1. Ca2Si5N8 (space group Cc): r2SCAN+rVV10 volume 11.9 Å³ per atom
2. La2C (space group R-3m): DFT (r2SCAN) volume 28.2 Å³ per atom
3. Ta2Rh5Ge (space group P4/mmm): DFT (r2SCAN) volume 14.6 Å³ per atom
4. CuCd2GaTe4 (space group I-4): r2SCAN+rVV10 volume 30.6 Å³ per atom
5. ScTi (space group P-6m2), no spin: r2SCAN+rVV10 volume 20.4 Å³ per atom
6. Sr4CoTaO8 (space group Cmmm): r2SCAN+U volume 13.4 Å³ per atom
7. ζ-Ti4N3: DFT (r2SCAN) volume 10.7 Å³ per atom
8. spinel Y2MgS4 (space group Fd-3m): DFT (r2SCAN) volume 24.6 Å³ per atom
9. Be2Ge2As3P (space group C2): DFT (r2SCAN) volume 19.2 Å³ per atom
10. CaZrP2 (space group R-3m): DFT (r2SCAN) volume 21.3 Å³ per atom
11. Hf2TaRu5B2 (space group P4/mbm): DFT (r2SCAN) volume 13.6 Å³ per atom
12. LiZnCl3 (space group Cmc21): HSE06+D3 volume 21.1 Å³ per atom
13. Li12AuPa3Se16 (space group C2): r2SCANh volume 21.6 Å³ per atom
14. BiRuO5 (space group P1): DFT (r2SCAN) volume 16.8 Å³ per atom
15. Hg15Cd16MoO16Se16 (space group P1): DFT (r2SCAN) volume 21.5 Å³ per atom
16. CePd2Ga2 (space group P4/nmm): DFT (r2SCAN) volume 19.2 Å³ per atom
17. MgAg3Au2 (space group R32): DFT (r2SCAN) volume 17.4 Å³ per atom
18. TaW5 (space group Cmmm): DFT (r2SCAN) volume 16.2 Å³ per atom
19. ThNF (space group R-3m): DFT (r2SCAN) volume 15.7 Å³ per atom
20. SrNi4P3 (space group P4/mmm): DFT (r2SCAN) volume 15.0 Å³ per atom
21. Y2CS (space group P63/mmc): DFT (r2SCAN) volume 19.2 Å³ per atom
22. TmSbO4 (space group P-1): DFT (r2SCAN) volume 12.1 Å³ per atom
23. orthorhombic LaInO3 (space group Pnma): DFT (r2SCAN) volume 14.1 Å³ per atom; vs expt.: volume 13.97 Å³/atom (295 K, diffraction)
24. MgHgSi2As4 (space group I-42m): r2SCAN+rVV10 volume 23.4 Å³ per atom